First-principles data

- NaMnIO6 [P312]: r2SCAN+U K0 68 GPa
- rutile NbO2 [P42/mnm]: PBEsol+DMFT at 600 K, paramagnetic mass enhancement m*/m from DFT+DMFT 1.20, linear specific-heat coefficient γ (DMFT, per f.u.) 4.3 mJ/(mol K²), instantaneous on-site magnetic moment m_inst (DMFT) 1.439 Bohr magnetons, long-lived local magnetic moment (DMFT) 0.14 Bohr magnetons, gap in the paramagnetic DMFT spectral function 0.0 eV [observed: NbO2 (I41/a): band gap 0.88 eV]
- Na3SbO4 [P2/c]: DFT-r2SCAN ρ_calc 4.37 g cm⁻³, formation energy with respect to competing phases -96 meV per atom, crystal binding energy relative to isolated atoms 3.96 eV/atom
- TaSi [Immm]: DFT-r2SCAN calculated Eg 0.00 eV
- magnesium zinc oxide MgZn3O4 [Cm]: DFT-HSE06 calculated smallest direct band-gap energy Eg,dir 3.06 eV, ρ_calc 4.962 g cm⁻³, formation energy with respect to competing phases 19 meV per atom [observed: MgZn3O4 (alloy, P63mc): band gap 3.83 eV (film, optical absorption)]
- MnTeS [P3m1]: r2SCAN+rVV10 average volume per atom 21.8 Å³/atom
- MnPtSb [F-43m]: DFT-r2SCAN K0 118 GPa
- L12 Fe3Ge: DFT-r2SCAN net magnetic moment μ 1.95 μ_B/atom [observed: saturation moment per atom 1.65 μB (cubic L1_2 (ε1), 0 K)]
- BaSr2(PO4)2 [R-3m]: diffusion Monte Carlo on cohesion (with LDA's fixed nodes, against r2SCAN) diffusion Monte Carlo correction to the cohesive energy -0.03 eV/atom
- Pt-In compound PtIn [C2/m]: DFT-r2SCAN average volume per atom 18.9 Å³/atom
- bismuth ruthenium oxide BiRu2O6 [P-31m]: r2SCAN+DMFT at 600 K, paramagnetic gap in the paramagnetic DMFT spectral function 0.0 eV
- titanium cobalt arsenide Ti10CoAs5 [I422]: DFT-r2SCAN average volume per atom 15.4 Å³/atom
- CdI2-type ZrTe2: rev-vdW-DF2 E_f -0.90 eV/atom [observed: formation enthalpy -294.1 kJ/mol (powder, 298.15 K, fluorine combustion calorimetry)]
- LiSiON [Pca21]: DFT-r2SCAN E_f -2.04 eV/atom
- lithium calcium germanide LiCaGe2 [Pnma], (102)-oriented surface: DFT-r2SCAN WF 2.86 eV
- V-Ni-Al compound VNi15Al4 [P4/mmm]: DFT-r2SCAN (remark: the magnetic order is undecided) net magnetic moment μ 0.13 μ_B/atom
- barium bismuth oxide Ba2Bi2O5 [P21/c]: G₀W₀@HSE06 with spin-orbit coupling signed inversion gap at the G0W0 level (negative when bands are inverted) 3.51 eV, G₀W₀ margin of the topological class 3.51 eV
- copper silicide Cu7Si [Fm-3m]: DFT-r2SCAN ρ_calc 8.53 g cm⁻³, formation energy with respect to competing phases 12 meV per atom, crystal binding energy relative to isolated atoms 4.03 eV/atom, density of states at the Fermi level 0.23 per eV per atom
- calcium iron oxide Ca3Fe2O7 [Cmc21]: DFT-r2SCAN E_f -2.43 eV/atom
- Zr-Mn-Cu compound Zr4MnCu [P4/mcc]: DFT-r2SCAN ρ_calc 6.87 g cm⁻³, formation energy with respect to competing phases 53 meV per atom, crystal binding energy relative to isolated atoms 5.03 eV/atom, density of states at the Fermi level 1.18 per eV per atom
- sodium magnesium bromide Na2MgBr4 [Cmmm]: DFT-r2SCAN average volume per atom 28.6 Å³/atom
- lanthanum aluminum germanide La3Al2Ge2 [Immm]: DFT-r2SCAN G 46 GPa, modulus of elasticity in tension 112 GPa
- FeCo3Ni3 [P63/m]: DFT-r2SCAN ρ_calc 9.05 g cm⁻³, formation energy with respect to competing phases 31 meV per atom, crystal binding energy relative to isolated atoms 4.72 eV/atom, density of states at the Fermi level 0.58 per eV per atom
- calcium platinum germanide CaPtGe2 [Immm], (001)-oriented surface: DFT-r2SCAN surface energy 0.92 J m⁻²